Calculated properties

AlCu$_{2}$InO$_{4}$ (space group P$\bar{3}$m1), -0.8% equibiaxial strain in (0001) by DFT-LDA → computed smallest direct gap 1.290 eV
NaSn3 (space group Pm-3m), -2.4% uniaxial strain along [001] by GGA-PBEsol (remark: doubtful) → mean Fermi velocity 7.092 10⁵ m/s, energy relative to the unstrained cell 2.184 meV/atom
zinc silicon nitride (space group R3m), -2% equibiaxial strain in (0001) by CHGNet 0.3.0 (machine-learned potential) → volume 10.5 Å³ per atom
Mo$_{4}$SeTe$_{7}$ (space group Pm) by vdW-DF-C09 → hole mass (harmonic mean over directions) 1.794 m_e
AgAlPt3O8 (space group R3m) by MACE-MPA-0+D3(BJ) (machine-learned potential) → shear modulus (Hill average) 23.23 GPa, Young's modulus (Hill average) 66.27 GPa, elastic constant C11 236.6 GPa, elastic constant C12 129.9 GPa, elastic constant C13 101.9 GPa, elastic constant C33 214.7 GPa
WSeTe, sheet, +1.2% biaxial strain in its plane by HSE06@PBE → ionization potential 5.00 eV
CoFeMn$_{2}$ (space group Pmmm), +1.5% equibiaxial strain in (001) by GGA-PBE → net moment 1.66 μB per atom
defect chalcopyrite cadmium aluminum sulfide (space group I$\bar{4}$), -1% equibiaxial strain in (110) by GGA-PBEsol → lattice constant c 10.06 Å, density 3.205 g/cm³, mean distance to the nearest neighbour 2.296 Å, shortest distance from Al to its first shell of neighbours 2.260 Å, longest distance from Al to its first shell of neighbours 2.267 Å, strain normal to the (110) plane 0.684 % [lab value: unstrained CdAl2S4 (I-4): a = 5.56, c = 10.3 Å; unstrained CdAl2S4 (thiogallate, I-4): density 3.06 g/cm³]
rock-salt titanium(IV) carbide (space group Fm$\bar{3}$m) by DFT-LDA → density 5.125 g/cm³, mean distance to the nearest neighbour 2.133 Å, lattice constant a 4.265 Å, mean distance from the Ti site to its 6 nearest neighbours 2.133 Å [lab value: density 4.94 g/cm³ (theoretical density), a = 4.33 Å]
BCMn (space group P$\bar{6}$m2) by GGA-PBEsol → net moment 1.17 μB per atom
half-Heusler YNiBi (space group F-43m) by GW (G0W0 from PBE) → computed smallest direct gap 1.071 eV
AgCuO (space group Cmme) by GW (G0W0 from PBE) (remark: doubtful: the step to a band edge, which was taken from another method's bands, may not hold here) → computed band gap 0.83 eV